| formula | space group | measured | functional | result |
|---|---|---|---|---|
| ZrAs | Fm-3m | - | the RPA on formation and cohesion (on PBEsol's orbitals) | cohesive energy by the RPA 5.59 eV per atom |
| Ba$_2$TiO$_4$ | Fmm2, No. 42 | - | the RPA on formation and cohesion (on PBEsol's orbitals) | cohesive energy by the RPA 5.72 eV per atom |
| beta-Li$_3$BN$_2$ | - | Li3BN2 (P42/mnm): formation enthalpy = -534.5 kJ/mol, or -0.9233 eV/atom (high-temperature oxide melt drop solution calorimetry) | the RPA on formation and cohesion (on PBE's orbitals) | cohesive energy by the RPA 4.17 eV per atom; formation energy by the RPA -0.91 eV per atom |
| TiRuP | P-62m, No. 189 | - | the RPA on formation and cohesion (on PBEsol's orbitals) | cohesive energy by the RPA 5.77 eV per atom |